{"compound": "Zn5CuO6", "space_group": "P3m1", "system": "+1.5% shear strain between [11-20] and [0001]", "method": "GGA-PBEsol", "highest spin magnetic moment among all atomic sites [μB]": 0.232, "energy relative to the unstrained structure [meV/atom]": 0.251, "shearing stress [GPa]": 0.455}
{"compound": "CrMnO3F2", "space_group": "Cmcm", "method": "r2SCAN meta-GGA", "highest spin magnetic moment among all atomic sites [μB]": 4.440}
{"compound": "ScBiMn2O6", "space_group": "R3", "system": "+3.6% uniaxial strain along [0001]", "method": "PBE0", "highest spin magnetic moment among all atomic sites [μB]": 4.337}
{"compound": "Zn2Co3O8", "space_group": "P63mc", "system": "+1% biaxial strain in the (0001) plane", "method": "r2SCAN meta-GGA", "highest spin magnetic moment among all atomic sites [μB]": 0.694, "energy relative to the unstrained structure [meV/atom]": 2.067, "⟨σ_∥⟩ (tension positive) [GPa]": 3.424}
{"compound": "CrNi2Ba5O10", "space_group": "I4/mmm", "method": "PBE+U", "highest spin magnetic moment among all atomic sites [μB]": 2.560}
{"compound": "CrLi8O6", "space_group": "P63cm", "method": "r2SCAN meta-GGA", "highest spin magnetic moment among all atomic sites [μB]": 1.840}
{"compound": "CrF3", "space_group": "R-3c", "system": "+2.4% biaxial strain in the (0001) plane", "experiment": "unstrained CrF3 (rhombohedral VF3 type, R-3c): ordered moment = 3 μB (for Cr, neutron diffraction)", "method": "GGA-PBE", "highest spin magnetic moment among all atomic sites [μB]": 2.835}
{"compound": "Zn3B2VO8", "space_group": "Pmc21", "method": "PBE+U", "highest spin magnetic moment among all atomic sites [μB]": 1.070}
{"compound": "tetragonal FeTe", "space_group": "P4/nmm", "experiment": "ordered moment = 2 μB (for Fe)", "method": "HSE06 hybrid DFT", "highest spin magnetic moment among all atomic sites [μB]": 2.982}
{"compound": "Fe3Li3OF7", "space_group": "Cc", "method": "PBE+U", "highest spin magnetic moment among all atomic sites [μB]": 3.750}
{"compound": "Mn6EuGe5Si", "space_group": "Cmcm", "method": "PBE+U", "highest spin magnetic moment among all atomic sites [μB]": 6.710}
{"compound": "rutile NiF2", "space_group": "P42/mnm", "experiment": "ordered moment = 2 μB (tetragonal, for Ni, 23 K)", "method": "GGA-PBEsol", "remark": "not the ground state", "highest spin magnetic moment among all atomic sites [μB]": 1.699}
{"compound": "Ga3Fe10La", "space_group": "Fmm2", "method": "GGA-PBE", "highest spin magnetic moment among all atomic sites [μB]": 2.410}
{"compound": "In2Eu3O5F2", "space_group": "I4/mmm", "method": "LDA+U", "highest spin magnetic moment among all atomic sites [μB]": 6.777}
{"compound": "CdI2-type CoBr2", "experiment": "ordered moment = 2.8 μB (for Co, neutron diffraction)", "method": "GGA-PBE", "highest spin magnetic moment among all atomic sites [μB]": 2.470}
{"compound": "FeLi2Cl4", "space_group": "Cmmm", "method": "HSE06 hybrid DFT", "highest spin magnetic moment among all atomic sites [μB]": 3.588}
{"compound": "NbCrO4", "space_group": "Cmcm", "method": "r2SCAN meta-GGA", "highest spin magnetic moment among all atomic sites [μB]": 2.854}
{"compound": "Nb3Co4Si7", "space_group": "Cmcm", "method": "GGA-PBE", "highest spin magnetic moment among all atomic sites [μB]": 0.000}
{"compound": "Cs3CrO3", "space_group": "P213", "method": "r2SCAN meta-GGA", "highest spin magnetic moment among all atomic sites [μB]": 2.690}
{"compound": "K6Cr2O7", "space_group": "P21/c", "method": "r2SCAN meta-GGA", "highest spin magnetic moment among all atomic sites [μB]": 1.790}
{"compound": "CdNiLa4", "space_group": "F-43m", "method": "GGA-PBE", "highest spin magnetic moment among all atomic sites [μB]": 0.000}
{"compound": "V3SnNa2O8", "space_group": "Cc", "method": "PBE+U", "highest spin magnetic moment among all atomic sites [μB]": 1.890}
{"compound": "TiCoLa2O6", "space_group": "P4/mmm", "experiment": "TiCoLa2O6 (P21/c): ordered moment = 2.88 μB (for Co, 1.5 K, neutron powder diffraction)", "method": "RPBE", "remark": "doubtful", "highest spin magnetic moment among all atomic sites [μB]": 0.637}
{"compound": "bracewellite (HCrO2)", "method": "DFT-LDA", "highest spin magnetic moment among all atomic sites [μB]": 2.933}